Calculated properties

formula	space group	case	functional	remark	result	experimental value
Sn$_3$Ge$_{12}$Si	R3m, rhombohedral	-	HSE06 hybrid DFT	-	V/N 25 A^3/atom	-
InPbSb	P6$_3$mc, hexagonal	biaxially strained by -1.5% in the (0001) plane	r2SCAN meta-GGA	-	density of states within about 0.2 eV of the Fermi energy 0.355 states/eV per atom; energy relative to the unstrained structure 2.766 meV/atom; average in-plane stress (σ$_{xx}$ + σ$_{yy}$)/2 (tensile > 0) -0.981 GPa	-
Ru$_2$NiCu$_5$	C2/m, monoclinic	-	PET-OMat-S (machine-learned potential)	without LO-TO splitting	highest-frequency Γ mode without LO–TO splitting 271 cm-1	-
CaAuGa6	P4/mmm	at 10 GPa	r2SCAN meta-GGA	-	calculated band gap 0.0 eV	-
Heusler MnCo$_2$Si	Fm$\bar{3}$m, cubic	biaxially strained by -1.2% in the (001) plane	TM	-	magnetic moment 1.2 Bohr magnetons per atom	unstrained MnCo2Si (Fm-3m): saturation moment per atom 1.24 μB (bulk)
Ba$_2$ZnS$_3$	Pnma, orthorhombic	biaxially strained by -0.8% in the (001) plane	r2SCAN meta-GGA	-	V/N 27 A^3/atom	unstrained Ba2ZnS3 (Pnma): volume 26.74 Å³/atom (diffraction)
Ca2MgAuN	P4/mmm	-	SOGGA	-	E$_{form}$ -0.7 eV per atom	-
Rb$_2$TaNbO$_6$	Imm2, orthorhombic	-	HSE06 hybrid DFT	-	E$_{form}$ -2.6 eV per atom	-
Zr$_2$VCo$_2$Cu	P$\bar{1}$, triclinic	-	HSE06 hybrid DFT	doubtful: it includes the strain energy of another functional's geometry	total energy with respect to the C2/m-ordered phase -0.335 meV/atom	-
Ga$_3$Al$_2$As$_2$Sb$_3$	I$\bar{4}$m2, tetragonal	-	r2SCAN meta-GGA	-	lowest zone-center optical phonon frequency (negative if imaginary) 45.57 cm-1	-
O3-NaScO$_2$	-	[0001]–[1$\bar{1}$00] shear strain: +4.5%	TASK	-	median optical transition energy 9.521 eV	-
silicon	Ia$\bar{3}$, cubic	-	GFN1-xTB (tight binding)	-	V/N 20 A^3/atom	volume 18.26 Å³/atom (diffraction)